Simulation summary

Calculations on the (011) face of vanadium(IV) oxide (VO2) (Pbcn, #60) with r2SCAN yield an E_vac − EF of 5.57 eV. Experiment gives VO2 (P21/c) a work function of 4.81 eV.

Calculations on GaMg2BiO6 (R3, #146) with r2SCAN yield a net magnetization of 0.00 μB/atom.

With r2SCAN, we obtain for Ga3Co13 (Amm2, #38) an E_form of -0.02 eV atom⁻¹.

Calculations on Bi2PbS4 (R-3m, #166) (wavelength: 940, thickness: 800, diameter: 10, bias: 2.8, gap: HSE06, bands: hse06) with HSE06, with r²SCAN's spin-orbit correction yield a computed photodiode Eg of 0.75 eV.

Calculations on GaRu4Ge3 (Im-3m, #229) with r²SCAN+rVV10 yield a density of 10.70 g cm⁻³, a decomposition energy ΔEd (compound minus competing phases) of 13 meV per atom, a cohesive energy of the solid of 5.54 eV atom⁻¹ and a N(EF) of 0.23 per eV per atom.

Calculations on yttrium oxide fluoride (YOF) (C2/c, #15) (start: r²SCAN) with G₀W₀@r²SCAN yield a G0W0-corrected r2SCAN minimum direct band gap of 7.60 eV and a difference between the direct and fundamental band gaps (G0W0 from r2SCAN) of 0.06 eV. In the lab, YOF (R-3m) shows a band gap of 7.2 eV (powder).

With r2SCAN, we obtain for Al2AgSi2As5 (P2_1, #4) a K0 of 75 GPa.

With LAK, we obtain for ordered In0.5Al0.5P (P3m1, #156) a net magnetization of 0.00 μB/atom.

Calculations on ZnHgCuAgBr6 (P222_1, #17) with r²SCAN+rVV10 yield a computed minimum direct band gap of 0.78 eV.

With Boltzmann equation in r²SCAN+rVV10, with S's mass set to 9, we obtain for ordered ZnSe0.5S0.5 (R3m, #160) (temperature: 300, mass of: S, mass: 9.0) a κl,avg (300 K, BTE, r2SCAN, mass of one element modified) of 18.90 W/mK, a largest principal value of the r2SCAN BTE lattice thermal conductivity tensor at 300 K with the mass of one element artificially altered of 19.65 W/mK, a lattice thermal conductivity along the least conductive direction at 300 K (BTE, r2SCAN, one element's atomic mass modified) of 17.41 W/mK, a lattice thermal conductivity anisotropy κ_max/κ_min at 300 K with one element's mass changed (BTE, r2SCAN) of 1.13, a mean phonon thermal conductivity of the isotopically pure crystal at 300 K from the Boltzmann transport equation in r2SCAN, with the mass of one element altered of 20.24 W/mK and a r²SCAN BTE mode-averaged phonon linewidth normalized by frequency at 300 K with mass substitution on one element of 0.84 %.

Calculations on NbFePb2O6 (R3, #146) with PBEsol+U yield an ε_inf of 7.78, a frequency of the lowest Γ-point optical mode of 58 cm⁻¹, a highest Γ-point phonon frequency including LO–TO splitting of 775 cm⁻¹ and a mean infrared-active phonon frequency of 74 cm⁻¹.

Calculations on AlGaCa2Li2N4 (P2_1, #4) with r²SCAN+rVV10 yield an E_form of -1.10 eV atom⁻¹.

Calculations on MgBi2Y6CaSe6 (Fm-3m, #225) with r²SCAN+rVV10 yield an E_form of -1.69 eV atom⁻¹.

With r²SCANh, we obtain for cubic double perovskite barium yttrium niobate a volume per atom of 15.0 Å^3/atom. In experiments on it, the volume is 14.99 Å³/atom (diffraction).

With Boltzmann equation in PET-MAD, on a structure that the potential relaxed and DFT didn't, we obtain for PtYAs (F-43m, #216) (temperature: 300) an off-diagonal share of the lattice thermal conductivity at 300 K in an MLIP-based BTE calculation of 5.32 %, a fraction of the scattering of heat-carrying phonons arising from four-phonon (4ph) processes at 300 K in a Boltzmann transport calculation with a machine learning interatomic potential (MLIP) of 29.2 %, a MLIP-BTE mean free path Λ50 at 50% thermal conductivity accumulation at 300 K of 63.6 nm, an a-axis lattice thermal conductivity at 300 K (BTE, machine-learned potential) of 1.39 W/mK, a lattice contribution to the thermal conductivity along b at 300 K (Boltzmann transport, ML interatomic potential) of 1.39 W/mK and a c-axis κ_lat at 300 K from Boltzmann transport with a machine-learned force field of 1.39 W/mK.

Calculations on the (110) face of In2Au2Pd5 (Cmcm, #63) with r2SCAN yield an E_vac − EF of 4.67 eV.

With r2SCAN, we obtain for AlScLa2O6 (P2_1/c, #14) an E_form of -3.71 eV atom⁻¹.

With r2SCAN, we obtain for ReAlO4 (I-4m2, #119) an E_form of -2.19 eV atom⁻¹.

Calculations on Lu4Sc9Si2S11 (P-1) (wavelength: 555, thickness: 200) with r2SCAN yield a plasma energy (minimum over polarisation directions) of 4.17 eV, a median-to-maximum ratio of the plasma frequencies along the three principal axes of 0.96, a transparency bandwidth above the lowest plasmon energy of 0.00 eV, a reflectance at 555 nm of 21 %, a −ε′/ε″ (555 nm) of 0.00 and a CIE L* of 54.

Calculations on chalcopyrite beryllium silicon nitride (temperature: 300) with r2SCAN yield a phonon thermal conductivity along the c axis at 300 K from r2SCAN Boltzmann transport calculations of 204.44 W/mK.

Calculations on Ti4LaSr3N8 (P2_1/m, #11) with r2SCAN yield a K0 of 136 GPa.

With r²SCAN+rVV10, we obtain for the (010) face of TaCuAg2S4 (Pmn2_1, #31) a surface energy σ of 0.32 J/m².

With r2SCAN, we obtain for Hf4C3Br2 (P-3m1, #164) a volume per atom of 16.7 Å^3/atom.

Calculations on Sn2ZnCdGeTe5 (R3m, #160) with r2SCAN yield an E_form of -0.31 eV atom⁻¹.